DFT results

Calculations on a neutral V_C center (next to 4 Hf and 2 Zr) in ordered Hf0.5Zr0.5C in P4/mmm, tetragonal (pure-element reservoirs, 32-atom supercell) with PBE yield a formation energy of 1.28 eV.

With PBEsol, we obtain for a Ga_Zn center (next to 1 Se and 3 Te) in ordered ZnSe0.25Te0.75 in Amm2, orthorhombic (dopant: Ga, 25%) a lattice constant a of 4.247 Å, a lattice constant b of 8.656 Å, a lattice constant c of 12.07 Å, a mean distance from the doped site to its 4 nearest neighbours of 2.702 Å and a change in volume per atom of 4.486 %.

Calculations on the (100) surface of gamma''-Ni3Nb in I4/mmm (7.3 Å film) with r2SCAN yield a density of states within about 0.2 eV of the Fermi level of 1.015 states/eV per atom.

Calculations on PtGa4 in Ccce, orthorhombic with LDA (remark: doubtful) yield a density of states within about 0.4 eV of the Fermi level of 0.372 states/eV per atom.

With PBEsol, we obtain for ordered Mg0.5Zn0.5Al4HfN6 in Cm, monoclinic a formation energy of -1.37 eV/atom.

Calculations on PbSiAsSb in R3m, rhombohedral with rev-vdW-DF2 yield a lattice constant a of 4.131 Å, a lattice constant c of 27.26 Å, a density of 5.341 g/cm³, a mean distance to the nearest neighbour of 2.532 Å and a mean spacing of the layers of 9.087 Å.

With BLYP, we obtain for theta-Al2O3(001) surface (22.0 Å thick) an ionization potential of 6.37 eV.

With PBEsol, we obtain for Fe3Co in Cmmm, orthorhombic a lattice constant a of 2.785 Å, a lattice constant b of 3.963 Å, a lattice constant c of 7.931 Å, a density of 8.594 g/cm³, a mean distance to the nearest neighbour of 2.415 Å and a shortest distance between two atoms of 2.413 Å.

Calculations on a C_N center (site 4 of 6) in Ga2AlN3 in Cm, monoclinic (dopant: C, 8.33%) with PBEsol yield a lattice constant a of 16.57 Å, a lattice constant b of 3.151 Å, a lattice constant c of 5.141 Å, a mean distance from the doped site to its 4 nearest neighbours of 1.962 Å and a change in volume per atom of 1.080 %.

Experiment gives MgO (Fm-3m) an ionisation energy of 6.7 eV (MIES). With AM05, we obtain for the (110) surface of MgO in F-43m (8.2 Å film) an ionization potential of 5.13 eV.

With PET-OMAD-S+D3(BJ) (machine-learned potential), we obtain for TeSe in P2 (remark: doubtful: it relaxed to a cell whose proportions differ from the given one's by over 8%) a highest zone-centre vibration of the computed cell of 182.6 cm⁻¹ and an energy of mixing from Te and Se in the P3121 structure of 14.70 meV/atom.

Calculations on ordered PbS0.5Se0.25Te0.25(11-20) surface in R3m, rhombohedral (8.8 Å thick) with PBE yield a mean distance to the nearest neighbour of 2.833 Å, a distance between the film's outermost nuclei of 7.253 Å and a shortest distance between two atoms of 2.750 Å.

Calculations on In substituting for Si (site 3 of 3) in Sn2Si5Ge7 in Cm (1 in 10) with optB86b-vdW (remark: doubtful: it includes the strain energy of another functional's geometry) yield a substitution energy of 0.33 eV.

With LDA, we obtain for a Sn_Ga center in a sheet of GaS (1/18 substitution) (remark: doubtful: it includes the strain energy of another functional's geometry) a substitution energy of 2.20 eV.

In experiments on VN (face centred cubic, Fm-3m), the formation enthalpy is -218 kJ/mol. Calculations on VN in F-43m with r²SCAN+rVV10 (remark: doubtful: it includes the strain energy of another functional's geometry) yield a formation energy of -1.05 eV/atom.

Experiment gives Mo2N (I41/amd) a volume of 11.76 Å³/atom (diffraction). With PBEsol, we obtain for Mo2N in R-3m, rhombohedral a volume of 11.8 Å³/atom.

Calculations on In3AsSb2(100) surface in I-4m2, tetragonal (4.5 Å thick) with LDA (remark: doubtful: it includes the strain energy of another functional's geometry) yield a surface energy of 0.48 J/m2.

Calculations on α-Ta(001) surface (16.6 Å thick) with PBE yield a mean distance to the nearest neighbour of 2.830 Å, a distance between the film's outermost nuclei of 14.64 Å and a shortest distance between two atoms of 2.765 Å.

With PET-OMat-S (machine-learned potential), we obtain for ordered In0.5Al0.5N in P3m1, trigonal a volume of 13.3 Å³/atom.

With PET-OMat-S (machine-learned potential), we obtain for LuAl3(10-10) surface in P63/mmc, hexagonal (10.5 Å thick) a surface energy of 1.08 J/m2.

Experimentally, SnSSe (alloy, P-3m1) has a band gap of 1.59 eV (nanostructure, diffuse reflectance). Calculations on a neutral F interstitial in SnSSe in P3m1 (24-atom cell) with PBE+D3 yield a theoretical widest gap near the Fermi level of 0.556 eV and a theoretical gap between filled and empty levels of 0.000 eV.

Calculations on RuNiSi2(110) surface in P4/mmm, tetragonal (6.2 Å thick) with PBE (remark: doubtful: it includes the strain energy of another functional's geometry) yield a surface energy of 0.95 J/m2.

Calculations on Nb2CO in P-62m, hexagonal with PBE yield a density of states within about 0.4 eV of the Fermi level of 0.222 states/eV per atom.

Calculations on HfZr2CN2(10-10) surface in P-3m1, trigonal (8.4 Å thick) with r2SCAN yield a density of states within about 0.2 eV of the Fermi level of 0.338 states/eV per atom.

With GW (G₀W₀@PBE), we obtain for CuAu-ordered Al0.5Ga0.5N a theoretical band gap of 4.32 eV.

Calculations on ordered SrCaSi0.5Ge0.5 in Pmn21, orthorhombic with PBEsol yield a lattice constant a of 4.901 Å, a lattice constant b of 8.005 Å and a lattice constant c of 9.046 Å.

With PBEsol, we obtain for the (010) surface of HfSiO4 in Cmmm (6.5 Å film) a theoretical smallest direct gap of 2.062 eV.

Calculations on TiNbAl4 in Amm2, orthorhombic with PBEsol yield a density of states within about 0.2 eV of the Fermi level of 0.641 states/eV per atom.

With rev-vdW-DF2, we obtain for a free-standing 2D crystal of GeBi2Te4 in R3m, rhombohedral (2L) a mean distance to the nearest neighbour of 3.035 Å, a height between the outermost atoms of 25.31 Å and a mean spacing of the layers of 14.04 Å.

With PBEsol, we obtain for SnGe in R-3m a volume of 28.5 Å³/atom.

Calculations on BaCr2As2 in I4/mmm with PET-OMat-S (machine-learned potential) (remark: not the ground state) yield a volume of 22.1 Å³/atom.

Calculations on ordered Ga0.4Al0.6P(010) surface in Cm, monoclinic (7.7 Å thick) with MACE-MPA-0 (machine-learned potential) yield a surface energy of 0.78 J/m2.